Calculated properties

At the r2SCAN meta-GGA level, hexagonal Ba$_{5}$CdPb$_{3}$ (P6$_{3}$/mcm) shows a V/N of 41.5 Å³ per atom.

At the r²SCAN+U level, hexagonal FeCrVO$_{7}$ (P6$_{3}$) shows a largest atomic magnetic moment of 3.94 Bohr magnetons, a magnetization of 0.00 T and an energy of the lowest non-ferromagnetic order relative to the ferromagnetic state of -7 meV per magnetic atom.

At the r2SCAN meta-GGA level, hexagonal MnPdSi (P-62m) shows a V/N of 14.3 Å³ per atom.

At the DD-r²SCANH level, cubic SiF$_{4}$ (I-43m) shows a theoretical E$_{g}$ of 15.57 eV.

At the DFT (PBE) level, BaHfIr5B2 (P4/mmm) shows a V/N of 17.1 Å³ per atom.

At the DFT (PBE) level, Mo8P5 (Pm) shows a net magnetic moment μ of 0.00 μB per atom.

At the DFT (PBE) level, hexagonal Nb$_{5}$Si$_{3}$B (P6$_{3}$/mcm) shows a formation energy of -0.71 eV/atom.

According to r2SCAN meta-GGA, orthorhombic TlPbBiF$_{6}$ (Imm2) has a theoretical E$_{g}$ (direct) of 4.52 eV.

Experiment gives CoCl2 (R-3m) an ordered moment of 3 μB (for Co, neutron diffraction). According to r²SCAN+rVV10, CoCl2 (Cmce) has a largest atomic magnetic moment of 2.60 Bohr magnetons, a magnetization of 0.00 T and an energy of the lowest non-ferromagnetic order relative to the ferromagnetic state of -2 meV per magnetic atom.

According to r²SCAN with independent particles and HSE06's gap, at long wavelengths, rhombohedral Ba$_{3}$GaSnH$_{5}$ (R3m) (gap: HSE06, wavelength: 589, thickness: 500) has a n(0) (IPA) of 2.73 and a zero-frequency birefringence at the independent-particle level of 0.363.

At the HSE06 hybrid DFT level, LiSnTeI (P4/nmm) shows a theoretical E$_{g}$ (direct) of 0.59 eV.

At the HSE06 hybrid DFT level, NaCdO (P4/nmm) shows a theoretical E$_{g}$ of 1.39 eV.

At the r²SCAN+U level, tetragonal EuCrO$_{2}$ (P4/mmm) shows a divalent-to-trivalent valence transition energy of 0.63 eV per ion and a volume reduction of the trivalent state relative to the divalent state of 6.3 %.

Experiment gives CsClO4 (F-43m) a volume of 21.01 Å³/atom (diffraction). According to PBE0, CsClO4 (I41/amd) has a V/N of 19.5 Å³ per atom.

At the r²SCAN+rVV10 level, monoclinic CuNi(OH)$_{2}$F$_{2}$ (P2$_{1}$) shows a ρ of 4.76 g/cm³, a formation energy ΔE$_{cp}$ relative to the most competing phases of -18 meV per atom and an E$_{coh}$ of 4.13 eV/atom.

At the r²SCAN+rVV10 level, rhombohedral NiTcO$_{3}$ (R-3) shows a V/N of 10.2 Å³ per atom.

According to r²SCAN+rVV10, cubic NbCo$_{2}$Zn (Fm-3m) has a ρ of 8.91 g/cm³, a formation energy ΔE$_{cp}$ relative to the most competing phases of -64 meV per atom, an E$_{coh}$ of 4.79 eV/atom and an electronic DOS g(E$_{F}$) of 0.29 per eV per atom.

According to r2SCAN meta-GGA, cubic Cs$_{2}$KYI$_{6}$ (Fm-3m) has a ρ of 3.76 g/cm³, a formation energy ΔE$_{cp}$ relative to the most competing phases of 26 meV per atom and an E$_{coh}$ of 3.11 eV/atom.

At the r2SCAN meta-GGA level, Mg2MnPt3 (P4/mmm) shows a ρ of 12.50 g/cm³, an E$_{coh}$ of 4.79 eV/atom and an electronic DOS g(E$_{F}$) of 0.23 per eV per atom.

According to r2SCAN meta-GGA, tetragonal Li$_{2}$CoFeO$_{4}$ (I-4m2) has a theoretical E$_{g}$ (direct) of 0.68 eV.

At the DFT (PBE) level, cubic KMnMoF$_{6}$ (F-43m) shows a ρ of 3.44 g/cm³, a formation energy ΔE$_{cp}$ relative to the most competing phases of 56 meV per atom and an E$_{coh}$ of 4.42 eV/atom.

At the r2SCAN meta-GGA level, NaMn2PO (P4mm) shows a V/N of 17.4 Å³ per atom.

At the HSE06 hybrid DFT level, tetragonal CaScNTe (P4/nmm) shows a V/N of 22.0 Å³ per atom.

At the DFT (PBE) level, MnFeP4 (P21212) shows a net magnetic moment μ of 0.17 μB per atom.

At the r2SCAN meta-GGA level, tetragonal KCu$_{2}$F$_{7}$ (I4/mmm) shows a largest atomic magnetic moment of 1.02 Bohr magnetons, a magnetization of 0.00 T and an energy of the lowest non-ferromagnetic order relative to the ferromagnetic state of -107.2 meV per magnetic atom.

At the r2SCAN meta-GGA level, spinel Y2MgS4 (Fd-3m) shows a V/N of 24.7 Å³ per atom.

At the r²SCAN+U level, orthorhombic BiCoF$_{8}$ (Cmmm) shows a net magnetic moment μ of 0.00 μB per atom.

At the r²SCAN+U level, orthorhombic Cs$_{2}$Co$_{2}$O$_{5}$ (Aea2) shows a V/N of 21.5 Å³ per atom.

At the r2SCAN meta-GGA level, trigonal Ti$_{6}$Nb$_{2}$N (P-3m1) shows a net magnetic moment μ of 0.00 μB per atom.

In the lab, SrSn2As2 (R-3m) shows a volume of 27.27 Å³/atom (diffraction). At the r²SCAN+rVV10 level, rhombohedral SrSn$_{2}$As$_{2}$ (R-3m) shows a V/N of 27.6 Å³ per atom.

According to r²SCAN+U, tetragonal KNiO$_{2}$ (P4$_{1}$2$_{1}$2) has a largest atomic magnetic moment of 1.80 Bohr magnetons, a magnetization of 0.00 T and an energy of the lowest non-ferromagnetic order relative to the ferromagnetic state of -205.8 meV per magnetic atom.

At the DD-r²SCANH with spin-orbit coupling level, orthorhombic LiScBr$_{4}$ (Pmc2$_{1}$) shows a bandgap difference (lowest direct − fundamental, DD-r2SCANH) of 0.00 eV.